compound, symmetry, case, method, remark, result, measured
BaSrHf2O6, Fm-3m, +1% biaxial strain in the (111) plane, HSE06@PBE, -, calculated lowest direct bandgap 5.244 eV, -
trigonal SnTe4Zr, "P-3m1, trigonal", -, DFT-LDA, -, lowest optical-branch frequency at the BZ center (negative for an imaginary mode) 25.51 cm^-1, -
tetragonal ordered SrZr0.5Hf0.5O3, "P4mm, tetragonal", -, SevenNet-0 (machine-learned potential), -, volume per atom 15 Å^3/atom, -
delta-NbNi3, -, under biaxial strain of +2.4% in the (010) plane, LDA (VWN), -, density of electronic states g(E) within roughly 0.2 eV on either side of the Fermi level 0.655 states/eV per atom, -
Al2NP, R3m, -, GGA-PBEsol, -, elastic stiffness coefficient c44 48.32 GPa, -
tetragonal ordered AlP0.8As0.2, "I-4m2, tetragonal", -, PET-OMAD-S (machine-learned potential), without LO-TO splitting, highest Γ-point phonon frequency 466 cm^-1, -
trigonal ordered HfS0.5Se1.5, "P3m1, trigonal", under biaxial strain of -2% in the (0001) plane, HSE, -, calculated lowest direct bandgap 1.926 eV, "unstrained HfS0.5Se1.5 (alloy, P-3m1): band gap = 1.35 eV (300 K, optical absorption edge)"
hexagonal ordered AlSe0.5S0.5, "P-6m2, hexagonal", -, DFT-LDA, without LO-TO splitting, highest Γ-point phonon frequency 491 cm^-1, -
rhombohedral Ca2CdO5Zn2, "R3m, rhombohedral", -, MACE-MPA-0 (machine-learned potential), without LO-TO splitting, highest Γ-point phonon frequency 530 cm^-1, -
orthorhombic ordered Ga0.5Al0.5As0.5Sb0.5, "Pmm2, orthorhombic", uniaxial strain ∥ [100]: -1.5%, GGA-PBEsol, -, a-axis lattice constant 4.184 angstrom; unit-cell parameter b 4.121 angstrom; c lattice constant 5.938 angstrom; crystallographic density D_x 4.758 g/cc; average nearest-neighbor distance ⟨d_NN⟩ 2.517 angstrom; minimum first-shell distance around Sb 2.604 angstrom, -
NdS, Fm-3m, "+2.4% uniaxial strain along [001], other dimensions held", HSE, -, magnetization M 1.6 μB per atom, -
monoclinic ordered AlP0.25As0.75, "Cm, monoclinic", in the Ga4PAs3 lattice, r²SCAN, -, hole effective mass m_h* harmonically averaged over directions 0.291 mₑ, -
OPb, -, "two-dimensional crystal, +3% in-plane uniaxial strain perpendicular to the shortest lattice vector", GGA-PBEsol, -, "energy relative to the unstrained structure -0.206 meV per atom; in-plane uniaxial stress (+ tensile, − compressive) -0.052 N/m", -
monoclinic Al2GaN6Sc3, "Cm, monoclinic", +1.12% [100]/[001] shear strain, GGA-PBE, -, average electron effective mass 1.11 mₑ, -
rhombohedral GeZn5, "R32, rhombohedral", under biaxial strain of +2.25% in the (0001) plane, GGA-PBE, -, strain perpendicular to the (0001) plane -4.599 %, -
orthorhombic ordered W0.5Mo0.5N, "Pnnm, orthorhombic", under biaxial strain of +1.6% in the (001) plane, GGA-PBE, -, density of electronic states g(E) within roughly 0.2 eV on either side of the Fermi level 0.474 states/eV per atom; average in-plane stress (tensile positive) 11.24 GPa, -